Simulation summary

Our DFT code (r²SCAN, Freysoldt) gives 10^17.6 cm⁻³ Si in AlGaN with 90% Al, grown at 1120 °C and Δμ(N) = −0.18 eV a log10 of the free electron concentration in cm⁻³ of 16.46 and a supersaturation of the n-type dopant of 0.0744 eV.
r2SCAN meta-GGA predicts that TiPt2Al7 (I4/mmm) has a computed E_gap of 0.00 eV.
DFT (PBE) gives Rh4B (Pm-3m) a largest site-resolved magnetic moment of 0.26 μ_B, a magnetisation μ0M of 0.17 T, an absolute DOS spin polarization at EF of 2 % and an energy of the lowest non-ferromagnetic order relative to the ferromagnetic state of 1 meV per magnetic atom.
VASP (PBEsol with hybrid band edges) predicts that ZnTe doped to 10^19 cm⁻³ with phosphorus and grown at 1000 °C with the anion chemical potential a fraction 0.3 of the way from the anion-poor to the anion-rich limit (remark: in holes, at the solubility limit) has a log10 of the doping limit in cm⁻³ of 19.30.
r²SCAN+rVV10, with faces that PET-OMat relaxed and DFT didn't gives CsTl2TaTe4 (I-42m) (face: (0 0 1)) a formation energy ΔEf of a 5 nm nanocrystal, based on slabs optimized with a machine-learning force field alone of -0.557 eV atom⁻¹.
r²SCAN+rVV10 gives a (331) slab of Li2RhPb (F-43m) a specific surface energy of 1.04 J/m2.
Experiment gives HfPd3 (P63/mmc) a volume of 15.57 Å³/atom (diffraction). DFT (PBE) gives HfPd3 (Pm-3m) an average volume per atom of 16.2 Å3/atom.
r2SCAN meta-GGA predicts that a (10-10) slab of AcNiAl (P-62m) (spin polarization neglected) has a WF of 2.35 eV.
r2SCAN meta-GGA predicts that K3LaV2O8 (C2/m) has a net magnetic moment μ of 0.00 μ_B/atom.
Measurements on EuAl2Ge2 (P-3m1) find a volume of 22.51 Å³/atom (293 K, diffraction). r²SCAN+rVV10 gives EuAl2Ge2 (P-3m1) an average volume per atom of 21.9 Å3/atom.
RPBE against the same mixture gives Hf2Ti5Al13 (Pmmm) (compare: mixture) a RPBE energy relative to the mixture of competing phases of 16 meV per atom.
RPBE gives a (0001) slab of SrZnSi (P63/mmc) a dissociative adsorption barrier of gas-phase NH3 (RPBE) of 0.19 eV, a RPBE activation energy for NH3* dissociation of 0.76 eV, a DFT-RPBE transition state energy for dissociative chemisorption of NH3 of 0.19 eV, a DFT-RPBE adsorption energy Ead of molecularly adsorbed NH3 of -0.57 eV and a RPBE energy of NH3 fragments coadsorbed on neighboring sites of -1.04 eV.